First-principles data

GaSi2As (space group I-42d) was studied in HSE, where its volume equals 21.6 Å³/atom.

Bi$_{2}$Mg$_{2}$Ra (space group P$\bar{3}$m1, no. 164) was studied in r2SCAN+rVV10, where its ΔH$_{f}$ equals -0.74 eV per atom.

CuSbF$_{5}$ (space group P2$_{1}$, no. 4) was studied in r²SCAN, where its magnetic moment per atom equals 0.00 Bohr magnetons per atom.

Within HSE, NaFeO$_{2}$ (sodium ferrite) (space group I$\bar{4}$2d, no. 122) is found to have a calculated minimum direct band gap of 4.78 eV and a ρ$_{calc}$ of 3.41 g/cm^3. Measurements on NaFeO2 (phase not stated) find a density of 4.05 g/cm³.

Within r²SCAN, VO$_{2}$ (vanadium dioxide) (space group P4/nmm, no. 129) is found to have a ρ$_{calc}$ of 4.42 g/cm^3 and an energy of cohesion of 5.95 eV per atom. Experiment gives VO2 (monoclinic, P21/c) a cohesive energy of 5.9241 eV per atom (0 K). Experiment gives VO2 (P21/c) a density of 4.65 g/cm³ (specific gravity).

Ac4O5Te (space group I-4) was studied in r²SCAN, where its magnetic moment per atom equals 0.00 Bohr magnetons per atom.

Mn2O3 (space group Pmma) was studied in r²SCAN, where its compression modulus equals 190 GPa. As measured, Mn2O3 (phase not stated) has a bulk modulus of 169.1 GPa.

SnS$_{4}$ (space group P$\bar{1}$, no. 2) was studied in a learned potential, on a structure that the potential relaxed and DFT didn't, where its mean atomic volume of the structure optimised with a machine-learned potential and not with DFT equals 24.31 Å³/atom, its ΔE$_{f}$ with both energy and relaxation from an ML potential instead of DFT equals -0.288 eV per atom and its energy relative to competing phases from a machine-learning potential, on a geometry optimized with the potential but not with DFT equals 25 meV/atom.

GdRb$_{3}$F$_{6}$ (space group P2$_{1}$/c, no. 14) was studied in r²SCAN, where its ΔH$_{f}$ equals -3.51 eV per atom.

Within r2SCAN+U, Mo$_{3}$Ni$_{2}$K$_{8}$O$_{16}$ (space group P$\bar{1}$, no. 2) is found to have a ρ$_{calc}$ of 3.14 g/cm^3 and an energy relative to the most stable decomposition products of 46 meV/atom.

NbZr$_{2}$CuS$_{6}$ (space group P312, no. 149) was studied in r2SCAN+rVV10, where its ρ$_{calc}$ equals 4.61 g/cm^3, its energy relative to the most stable decomposition products equals 88 meV/atom, its energy of cohesion equals 5.52 eV per atom and its DOS at E$_{F}$ equals 0.45 per eV per atom.

Within r2SCAN+rVV10, PbSiF$_{6}$ (lead hexafluorosilicate) (space group R$\bar{3}$m, no. 166) is found to have a volume of 11.8 Å³/atom.

Gd6InSn (space group Fm-3m) was studied in GGA-PBE, where its magnetic moment per atom equals 5.73 Bohr magnetons per atom.

Within r²SCAN, Cs$_{2}$ZrF$_{6}$ (cesium hexafluorozirconate) (space group P6$_{3}$mc, no. 186) is found to have a ρ$_{calc}$ of 4.23 g/cm^3, an energy relative to the most stable decomposition products of 14 meV/atom and an energy of cohesion of 5.05 eV per atom.

CsCl-type rubidium iodide was studied in r2SCAN+rVV10, where its shear modulus equals 9 GPa and its elastic modulus (E) equals 23 GPa. In the lab, RbI (Fm-3m) shows a shear modulus of 5.03 GPa. In the lab, RbI (NaCl structure, Fm-3m) shows a Young's modulus of 13.04 GPa (polycrystal, 298 K, Voigt-Reuss-Hill average of single-crystal constants, from single-crystal elastic constants).

Within r2SCAN+rVV10, CoS (cobalt(II) sulfide) (space group P4/nmm, no. 129) is found to have a ΔH$_{f}$ of -0.36 eV per atom. Experiment gives CoS (P63/mmc) a formation enthalpy of -20.2 kcal/mol (298 K).

Within mBJ, TlRbO$_{2}$ (space group R$\bar{3}$m, no. 166) is found to have a calculated mBJ band gap indirectness (E$_{dir}$ − E$_{g}$) of 0.11 eV.

Within GGA-PBE, orthorhombic iron(II) disulfide is found to have a ρ$_{calc}$ of 4.90 g/cm^3, an energy relative to the most stable decomposition products of -182 meV/atom and an energy of cohesion of 4.21 eV per atom. Experiment gives it a density of 4.89 g/cm³ (marcasite, from specific gravity) and a cohesive energy of 3.92 eV per atom (marcasite).

Within HSE, AuNaSeS (space group Cm, no. 8) is found to have a ΔH$_{f}$ of -0.53 eV per atom.

MnCs$_{2}$O$_{3}$ (space group Cmcm, no. 63) was studied in r2SCAN+U, where its ρ$_{calc}$ equals 5.32 g/cm^3.

FeMgGe (space group P4/nmm, no. 129) was studied in r2SCAN+rVV10, where its volume equals 15.9 Å³/atom.

Bi2SnTe4 (space group R-3m) was studied in HSE, where its volume equals 34.4 Å³/atom.

Within r2SCAN+U, U$_{2}$Ce$_{3}$O$_{8}$N$_{2}$ (space group C2/m, no. 12) is found to have a volume of 13.4 Å³/atom.

CdK$_{2}$O$_{2}$ (space group Pbcn, no. 60) was studied in r²SCAN, where its ρ$_{calc}$ equals 3.88 g/cm^3, its energy relative to the most stable decomposition products equals -22 meV/atom and its energy of cohesion equals 2.99 eV per atom.

BaNiSi2O6 (space group I4/mmm) was studied in r2SCAN+U, where its ρ$_{calc}$ equals 4.25 g/cm^3 and its energy relative to the most stable decomposition products equals 76 meV/atom.

ErHCl (space group R$\bar{3}$m, no. 166) was studied in rev-vdW-DF2 (remark: 4f moments left out), where its magnetic moment per atom equals 0.00 Bohr magnetons per atom.

Within HSE, Na4SO5 (space group C2/c) is found to have a calculated E$_{g}$ of 4.37 eV.

Within r²SCAN, Mn$_{16}$Ba$_{7}$P$_{16}$ (space group P4/mmm, no. 123) is found to have a ρ$_{calc}$ of 4.71 g/cm^3, an energy relative to the most stable decomposition products of 14 meV/atom and an energy of cohesion of 4.07 eV per atom.

Within LDA, Ca2InGa3P4 (space group P3m1) is found to have a ρ$_{calc}$ of 4.23 g/cm^3 and a DOS at E$_{F}$ of 0.01 per eV per atom.

PdTl$_{2}$KCl$_{5}$ (space group P4/mmm, no. 123) was studied in HSE, where its ΔH$_{f}$ equals -1.13 eV per atom.

VW3S6Cl2 (space group P3m1) was studied in r2SCAN+rVV10, where its largest atomic magnetic moment equals 2.27 μB, its magnetic polarization J equals 0.00 T and its energy by which FM order is favored over the best competing order equals -290 meV per magnetic atom.

Ba2ScReO6 (space group Fm-3m) was studied in r²SCAN, where its ΔH$_{f}$ equals -2.95 eV per atom.